crystal  symmetry  case  theory  remark  result  experiment
Er  P63/mmc  -  MACE-MPA-0 (machine-learned potential)  not the ground state  average volume per atom 30.5 Å³ per atom  volume 30.50 Å³/atom (43 K, diffraction)
GaAl$_2$N$_3$  Cm  -3.6% uniaxial deformation along [100]  SevenNet-l3i5 (machine-learned potential)  -  average volume per atom 10.8 Å³ per atom  -
Zn8S5Se3  P3m1  -1% uniaxial strain along [1-100]  Stillinger-Weber (force field)  -  average volume per atom 20.9 Å³ per atom  -
Ag$_2$In$_2$Si  Cm  under 16 GPa  GGA-PBEsol  -  a-axis length 9.232 Å; b 3.989 Å; c 6.482 Å; D$_{calc}$ 9.402 g/cc; mean NN distance 2.783 Å; d$_{min}$(In–first shell) 2.797 Å  -
In4PAsSb2  R3m  -  GGA-PBEsol  -  formation enthalpy -0.09 eV atom⁻¹  -
InAl$_2$P$_2$Sb  P3m1  -  GGA-PBE  -  electron band mass 0.10 m_0  -
WMo2  C2/m  +2% biaxial strain in the (001) plane  RPBE  -  D(E) averaged from about 0.2 eV below to about 0.2 eV above E$_F$ 0.550 states/eV per atom  -
La$_3$Mn$_3$Al$_2$C$_2$  P$\bar{4}$m2  under 4 GPa  GGA-PBEsol  -  magnetic moment 0.69 Bohr magnetons per atom  -